Task: estimate the r2SCAN result for Al2Cu2S3Te (space group C2) ((100) biaxial strain, ε = +0.75%).
Answer: computed E_gap 1.6 eV

Q: What does AM05 give for AlAgCo2 (space group P3m1)?
A: The net spin moment is 0.8 μ_B/atom.

Task: estimate the r2SCAN result for Cu2SiS3 (space group Cmc21) (+2.25% biaxial strain in the (010) plane).
Answer: largest Cu–ligand distance in the first coordination shell 2.339 Å and ε_zz (z normal to the (010) plane) -1.716 %

Task: estimate the SG4 result for Hf3TiC2N2 (space group P-6m2).
Answer: formation enthalpy -1.2 eV atom⁻¹

Task: estimate the HISS result for Mo3HfCN3 (space group P4mm) (on the lattice of Ti3HfCN3).
Answer: N(E) within ~0.2 eV of E_F 0.442 states/eV per atom

Q: What does PET-OMat-S+D3(BJ) (machine-learned potential) give for Sc3Br2ClI6 (space group Cm)?
A: The formation enthalpy is -1.5 eV atom⁻¹.

Task: estimate the PBEsol result for ZnAuY2 (space group Pm) (remark: without LO-TO splitting).
Answer: highest phonon wavenumber at q = 0 (without LO–TO splitting) 180 1/cm

Task: estimate the r2SCAN result for Zn2Sn3Mg3O8 (space group P4mm).
Answer: crystal density 5.575 g/cm^3, nearest-neighbor distance averaged over all atoms 2.075 Å, a 3.102 Å, c 21.29 Å and Sn-site bond length averaged over the 6 nearest neighbours 2.468 Å

Q: What does HSE06 give for chalcopyrite zinc silicon phosphide (space group I-42d) (uniaxial ε_[100] = +1.6%, ε_⊥ = 0)?
A: The computed E_gap is 2.0 eV.
Measurements on ZnSiP2 (chalcopyrite, I-42d) find a band gap of 2.1 eV (earlier experiments on single crystals).

Q: What does PBE0+SOC give for ZnHfO3 (space group Amm2)?
A: The computed E_gap is 4.8 eV.

Task: estimate the LDA result for manganese metal (space group R-3m) ((0001) biaxial strain, ε = -2%).
Answer: atomic volume 10 Å³ per atom
When unstrained Mn (I-43m) is measured, the volume is 12.20 Å³/atom (diffraction).

Task: estimate the r²SCAN+SOC result for Ti2Ru3P2 (space group R3m).
Answer: formation enthalpy -0.8 eV atom⁻¹

Q: What does PBEsol give for Ag2SI4 (space group I4/m)?
A: The θ_D from the mean sound velocity is 124.4 K.

Task: estimate the LDA result for HgSnCd2S2Te2 (space group Cm).
Answer: atomic volume 30 Å³ per atom

Q: What does PBEsol give for Al2SiSe (space group I-42d)?
A: The hole effective mass (harmonic mean over directions) is 0.557 m₀, the arithmetic mean of the Voigt and Reuss shear moduli is 31.24 GPa, the E_VRH is 80.45 GPa, the elastic tensor component C11 is 89.54 GPa, the elastic tensor component C12 is 51.45 GPa and the elastic tensor component C13 is 47.82 GPa.

Q: What does HSE06+D3(BJ) give for SnZrS2Te2 (space group P3m1) (remark: without LO-TO splitting)?
A: The highest phonon wavenumber at q = 0 (without LO–TO splitting) is 319 1/cm.

Task: estimate the r2SCAN result for Sn3SiO8 (space group Immm) (remark: without LO-TO splitting).
Answer: highest phonon wavenumber at q = 0 (without LO–TO splitting) 829 1/cm

Q: What does PBEsol give for MoAuAl (space group I4mm)?
A: The elastic tensor component C13 is 147.7 GPa, the elastic tensor component C33 is 251.4 GPa, the elastic tensor component C44 is 54.61 GPa, the direction-averaged ω_p is 4.360 eV, the intraband plasma energy for polarisation parallel to the basal plane is 4.885 eV and the Drude plasma energy ħω_p along the c axis is 3.050 eV.

Q: What does Stillinger-Weber (force field) give for Zn2Cd3Se2Te3 (space group R3m) ((0001) biaxial strain, ε = +0.75%) (remark: without LO-TO splitting)?
A: The highest phonon wavenumber at q = 0 (without LO–TO splitting) is 291 1/cm.

Task: estimate the r2SCAN result for CuBa2O2Br (space group R-3m) (remark: without LO-TO splitting).
Answer: highest phonon wavenumber at q = 0 (without LO–TO splitting) 651 1/cm

Task: estimate the r2SCAN result for AlIn2N3 (space group P3m1) ((0001) biaxial strain, ε = -3%) (remark: without LO-TO splitting).
Answer: highest phonon wavenumber at q = 0 (without LO–TO splitting) 784 1/cm

Task: estimate the PBEsol result for Al2AgLiTe4 (space group I-42m) (remark: doubtful).
Answer: low-frequency dielectric constant 10

Task: estimate the mBEEF result for Co5Cu (space group P-62m).
Answer: atomic volume 11 Å³ per atom

Task: estimate the PBEsol result for V2CaO4 (space group Fd-3m).
Answer: maximum local spin moment 1.605 μB
As measured, V2CaO4 (antiferromagnetic low-temperature phase, P21/c) has an ordered moment of 1.06 μB (for V, neutron powder diffraction).

Task: estimate the LDA result for Cd5SSeTe3 (space group Cm) (remark: doubtful: it includes the strain energy of another functional's geometry).
Answer: formation enthalpy -0.4 eV atom⁻¹

Task: estimate the r²SCAN+D4 result for BiAu2LiCl6 (space group R-3).
Answer: hole effective mass (harmonic mean over directions) 1.751 m₀

Q: What does PBEsol give for HgCd2MgTe4 (space group P2/m)?
A: The computed E_gap is 0.0 eV.

Task: estimate the rVV10 result for α-As2Te3 (space group C2/m) (-1.5% uniaxial strain along [001]).
Answer: computed direct band gap 0.394 eV
As measured, unstrained As2Te3 (monoclinic, C2/m) has a band gap of 1.0 eV (0 K).

Task: estimate the PBEsol result for SnCdPb2Te4 (space group P4mm) (biaxially strained by -2.4% in the (110) plane, cell otherwise fixed).
Answer: N(E) within ~0.2 eV of E_F 0.133 states/eV per atom, strain energy 16.04 meV atom⁻¹ and ⟨σ_∥⟩ (tension positive) -3.665 GPa

Task: estimate the M06-SX result for Al3CuP2Se2 (space group P-4m2) ((001) biaxial strain, ε = +1%).
Answer: computed direct band gap 2.105 eV

Task: estimate the HSE12s result for YInCu (space group I4mm).
Answer: atomic volume 21 Å³ per atom

Task: estimate the OFR2 result for Ru3Ti2Hf (space group P4/mmm).
Answer: atomic volume 15 Å³ per atom